Bi$_3$Cu$_3$Sn$_2$ in Pmm2
functional: vdW-DF-C09
remark: doubtful: it relaxed to a cell whose proportions differ from the given one's by over 8%
formation energy: 0.23 eV/atom

Y$_3$Si$_6$N$_{11}$ in P4bm, +1.5% biaxial strain parallel to (001)
functional: r²SCAN
volume: 12.2 Å³/atom

ZnSiN$_2$ (zinc silicon nitride) in R3m
functional: r²SCAN
lowest optical phonon at the zone centre (negative if imaginary): 173.4 cm⁻¹

SnS$_2$ (tin disulfide) in Fd$\bar{3}$m, -1% strain applied along the [110] axis
functional: PET-MAD-S 1.6 (machine-learned potential)
volume: 23.5 Å³/atom

CdAlGaS$_4$ in I$\bar{4}$
functional: GGA-PBE
hole mass (harmonic mean over directions): 0.523 m_e

MgZnO2 in Ima2, +0.75% uniaxial strain along [010]
functional: HSE06@PBE
theoretical band gap: 3.58 eV
measured: Mg0.5Zn0.5O (alloy): band gap 4.5 eV (film, metastable solid solution)

YNiC$_2$ in Amm2, (001) plane strained biaxially by -3%, remaining dimensions unchanged
functional: LDA
density of states within about 0.2 eV of the Fermi level: 0.331 states/eV per atom
mean Fermi velocity: 3.433 10⁵ m/s
energy relative to the unstrained cell: 29.56 meV/atom
mean in-plane stress, positive in tension: -14.32 GPa

SnSc2Te4, sheet
functional: GGA-PBE
ionization energy: 5.15 eV

ordered GaAs$_{0.25}$Sb$_{0.75}$ in P3m1
functional: GGA-PBE
volume: 28.4 Å³/atom

AgCd$_2$AlTe$_4$ in Amm2
functional: MACE-MPA-0 (machine-learned potential)
volume: 34.4 Å³/atom

PbHf2W2S6 in P4/mmm
functional: PET-OMAD-S (machine-learned potential)
volume: 19.1 Å³/atom

ZrTiSi2 in Pmn21, +0.5% biaxial strain in the (001) plane
functional: MACE-MPA-0 (machine-learned potential)
volume: 16.3 Å³/atom

SbNbO$_4$ in Cmmm
functional: GGA-PBE
theoretical band gap: 0.33 eV
measured: SbNbO4 (Pna21): band gap 3.1 eV (powder)

Ti$_2$Si$_3$C$_5$ in P3m1, +0.8% strain applied along the [1$\bar{1}$00] axis
functional: GGA-PBE
theoretical band gap: 1.05 eV

VCoAg in Imm2, +3% biaxial strain in the (001) plane, other dimensions held
functional: GGA-PBEsol
remark: doubtful
density of states within about 0.2 eV of the Fermi level: 0.965 states/eV per atom
mean Fermi velocity: 1.841 10⁵ m/s

InGaNSb in R3m
functional: SCAN
volume: 21.6 Å³/atom

TiTaB$_2$ in R$\bar{3}$m
functional: GGA-PBE
density of states within about 0.2 eV of the Fermi level: 0.365 states/eV per atom
mean Fermi velocity: 6.589 10⁵ m/s
Drude plasma energy (mean over directions): 6.176 eV
Drude plasma energy (in the basal plane): 6.179 eV
Drude plasma energy (along c): 6.168 eV
resistivity times mean free path, ρλ (mean over directions): 9.000 10⁻¹⁶ Ω m²

PtMoSi in P$\bar{6}$2m, at 3 GPa
functional: GGA-PBE
density of states within about 0.2 eV of the Fermi level: 0.587 states/eV per atom

CoMn$_3$B$_2$ in Fmm2
functional: GGA-PBEsol
density of states within about 0.2 eV of the Fermi level: 1.123 states/eV per atom
spin polarisation near the Fermi level: 51.30 %
largest spin moment on one atom: 1.276 μB

ferroelectric lithium niobate, at 6 GPa
functional: SevenNet-0+D3(BJ) (machine-learned potential)
volume: 10.2 Å³/atom
measured: LiNbO3 (R3c) at ambient pressure: volume 10.62 Å³/atom (293 K, diffraction)

Cu$_2$PtNi in Cmmm
functional: LDA
remark: doubtful
density of states within about 0.2 eV of the Fermi level: 1.149 states/eV per atom
spin polarisation near the Fermi level: -35.26 %

GeS (germanium monosulfide), 2D form
functional: WC
theoretical smallest direct gap: 1.412 eV

In2GaAlN4 in P3m1, +1% biaxial strain in the (0001) plane, other dimensions held
functional: GW (G0W0@PBEsol)
theoretical band gap: 1.09 eV

wurtzite aluminum antimonide
functional: r²SCAN
remark: without LO-TO splitting
highest zone-center phonon frequency: 325 cm-1
measured: AlSb (F-43m): highest zone-centre phonon 319 cm⁻¹ (infrared reststrahlen reflectivity)